DFT results

| compound | symmetry | case | functional | remark | result | measured |
|---|---|---|---|---|---|---|
| InSbSe4 | P2/m, no. 10 | - | r²SCAN+rVV10 | - | density ρ 5.88 g/cm^3; decomposition energy ΔEd (compound minus competing phases) 67 meV atom⁻¹; energy of cohesion 3.05 eV atom⁻¹; DOS(EF) 0.10 per eV per atom | - |
| epsilon-FeSi-type NiSi | - | - | GGA-PBEsol | - | bulk modulus B 201 GPa | bulk modulus = 161 GPa (powder, diamond anvil cell XRD at room temperature) |
| K2SbO2(PO4) | Pnma, no. 62 | window: 50 80 | r2SCAN meta-GGA | - | wavenumber of the most intense infrared band in the 50–80 cm⁻¹ region 60 cm⁻¹; IR intensity of the strongest mode between 50 and 80 cm⁻¹ 27 km/mol per formula unit; total IR intensity per unit volume between 50 and 80 cm⁻¹ 0.19 km/mol per Å³; relative contribution of the most intense infrared peak in the range 50–80 cm⁻¹ to the total intensity of the whole spectrum 1 %; frequency of the highest optical mode at q = 0 neglecting LO–TO splitting 1212 cm⁻¹ | - |
| SmFe2Ge2 | I4/mmm, no. 139 | (103)-oriented surface | r2SCAN meta-GGA | - | vacuum work function 4.0 eV | - |
| D019 Ti3Ga | - | - | r2SCAN meta-GGA | - | calculated VBM–CBM gap 0.0 eV | - |
| B-Ta2O5 | - | - | r2SCAN meta-GGA | - | mean atomic volume 12 A^3/atom | Ta2O5 (Pmmm): volume = 12.73 Å³/atom (diffraction) |
| Hf2ZrGe2 | P4/mbm, no. 127 | - | the Boltzmann equation for a metal (r²SCAN, scaled by Ziman's formula, with PBEsol's spin-orbit correction) | - | r2SCAN Ziman electron-phonon resistivity at 77 K, SOC-corrected where applicable 6.85 micro-ohm cm | - |
| Mg2ZnS3 | Cc, no. 9 | - | HSE06 hybrid DFT | - | calculated smallest direct gap 4.14 eV | - |
| LuTa3O9 | P2_1/m, no. 11 | - | Boltzmann equation in r²SCAN | - | proportion of κL due to wave-like phonon tunnelling at 300 K (Boltzmann equation, r2SCAN) 10.39 %; ratio of largest to smallest principal lattice thermal conductivity at 300 K from the phonon Boltzmann equation at the r²SCAN level 1.67; r2SCAN BTE phonon thermal conductivity κph in the direction of poorest heat conduction at 300 K 4.64 W/(m K); mean relative phonon linewidth at 300 K (BTE, r2SCAN) 2.22 %; isotropic average of the lattice thermal conductivity at 300 K at the r2SCAN level 5.74 W/(m K) | - |
| BiSb3S6 | P2_1/m, no. 11 | - | the study of doping limits (r²SCAN+rVV10, against HSE06's band edges) | - | p-type Fermi-level pinning energy above the valence-band maximum 0.37 eV; CBM energy minus n-type Fermi-level pinning energy 0.43 eV | - |
| Sr2CaGe2N2 | P2_1/m, no. 11 | - | r2SCAN meta-GGA | - | intraband plasma energy at the r2SCAN level 2.37 eV; electrical resistivity of a square nanowire 8 nm wide at 300 K (r2SCAN) 16.5 micro-ohm cm; Ziman resistivity ρe-ph at T = 77 K (r²SCAN) 4.14 micro-ohm cm; Drude momentum relaxation time at T = 300 K calculated with r²SCAN 27.4 fs; temperature coefficient of the phonon-limited resistivity at 300 K in r2SCAN 0.401 % per K; ρ_max/ρ_min over crystal directions 68.98 | - |
| BiMg2FeO6 | R3 | (10-14) surface | r2SCAN meta-GGA | may be polar | E_surf 1.3 J m-2 | - |
| CuAlTeSe | Cc, no. 9 | - | DD-r²SCANH with spin-orbit coupling | - | DD-r²SCANH direct–fundamental gap difference Eg,dir − Eg 0.00 eV | - |
| Ag2BeSiS4 | Pc, no. 7 | - | HSE06 hybrid DFT | - | calculated smallest direct gap 3.61 eV; calculated band gap with SOC 3.58 eV | - |
| Ca3Ag4 | R-3, no. 148 | - | GGA-PBEsol | - | bulk modulus B 46 GPa | - |
| Cr4GeS8 | F-43m, no. 216 | - | HSE06 hybrid DFT | - | calculated VBM–CBM gap 0.8 eV | - |
| LiInSn2Se6 | Cc, no. 9 | - | HSEsol, of the electrons alone, at long wavelengths | - | refractive index anisotropy (Δn) 0.064; index of refraction 2.365 | - |
| CdZn4Te5 | I-4, no. 82 | temperature: 300 | r2SCAN meta-GGA | - | phonon thermal conductivity along the c axis at 300 K from r2SCAN Boltzmann transport calculations 7.94 W/(m K) | - |
| Lu2Si2O7 | C2/m | - | r²SCANh | - | net magnetic moment μ 0.0 Bohr magnetons per atom | - |
| hexagonal FeGe | P6/mmm | - | r²SCAN+DMFT at 600 K with a fixed double counting, paramagnetic, with an assumed rate for phonons | - | DMFT resistivity at 600 K 99 micro-ohm cm | - |
| Zr3Co2In3 | P-62m, no. 189 | (10-10)-oriented surface | r2SCAN meta-GGA | - | E_surf 1.5 J m-2 | - |
| AgIn2AsS2 | Cm | - | r2SCAN meta-GGA | - | optical dielectric constant calculated with r2SCAN 8.74 | - |
| In2TeS4 | I4/m | - | Boltzmann equation in r²SCAN+rVV10 | - | proportion of κL due to wave-like phonon tunnelling at 300 K (Boltzmann equation, r2SCAN) 3.00 %; ratio of largest to smallest principal lattice thermal conductivity at 300 K from the phonon Boltzmann equation at the r²SCAN level 1.14; r2SCAN BTE phonon thermal conductivity κph in the direction of poorest heat conduction at 300 K 3.97 W/(m K); mean relative phonon linewidth at 300 K (BTE, r2SCAN) 2.90 %; r²SCAN+rVV10 κl,avg at T = 300 K 4.16 W/(m K) | - |
| Al2SiTe | I-42d, no. 122 | - | AMSET without the carriers' screening of phonons (r²SCAN's bands fitted to HSE06's, with spin-orbit coupling) | - | p-type carrier mobility at 900 K computed with AMSET 35 cm² V⁻¹ s⁻¹; maximum p-type power factor at 900 K from AMSET 43.4 μW/(cm K²); Seebeck coefficient calculated with AMSET at 900 K and a hole concentration of 10¹⁹ cm⁻³ 464 μV/K; maximum p-type thermoelectric figure of merit at 900 K (assumed κL) 1.53; second-best-axis μp at 900 K computed with AMSET 38 cm² V⁻¹ s⁻¹; polar optical phonon scattering rate of holes in the pure crystal at 900 K 71.6 per ps | - |
| Ru2GeP | P21/m | (001) surface | r2SCAN meta-GGA | - | vacuum work function 4.8 eV | - |
| Co7Pt | Fm-3m, no. 225 | (110)-oriented surface | r2SCAN meta-GGA | - | E_surf 2.4 J m-2 | - |
| NiMnIn2O6 | P2_1/c, no. 14 | transition: Curie | HSE06 fit to orders, Monte Carlo | - | HSE06 Curie temperature by total-energy mapping 74 K | - |
| Ca3Bi2O | Cmcm, no. 63 | - | HSE06 hybrid DFT | - | density ρ 5.70 g/cm^3; decomposition energy ΔEd (compound minus competing phases) 29 meV atom⁻¹ | - |
| Li3Nb6O11 | P-3m1, no. 164 | - | r2SCAN meta-GGA | - | density ρ 5.38 g/cm^3; decomposition energy ΔEd (compound minus competing phases) 121 meV atom⁻¹; energy of cohesion 6.24 eV atom⁻¹; DOS(EF) 0.04 per eV per atom | - |
| CuAs2O6 | C2/m, no. 12 | - | harmonic phonons in HSE06 (with PBEsol+U's Born charges) | - | highest zone-centre mode wavenumber from HSE06 neglecting LO/TO splitting 776 cm⁻¹; wavenumber of the largest imaginary mode at the HSE06 level (written as negative, 0 if absent) -56 cm⁻¹; minimum Γ-point optical mode frequency with the HSE06 hybrid functional (imaginary modes negative) 128 cm⁻¹; wavenumber of the softest cell-doubling phonon with the HSE06 hybrid functional (negative when imaginary) -56 cm⁻¹; HSE06 maximum phonon frequency ω_max 809 cm⁻¹ | - |
| Li3ScBi2 | P-3m1, no. 164 | - | r2SCAN meta-GGA | - | heat of formation -0.7 eV atom⁻¹ | - |
| La3Au3Sb4 | I-43d, no. 220 | temperature: 900, carriers: holes, doping: 19 | phonons at Γ and the response to a field (r²SCAN+rVV10) | - | total (electronic + ionic) dielectric constant passed to AMSET 27.9; effective phonon energy for polar optical scattering 14 meV | - |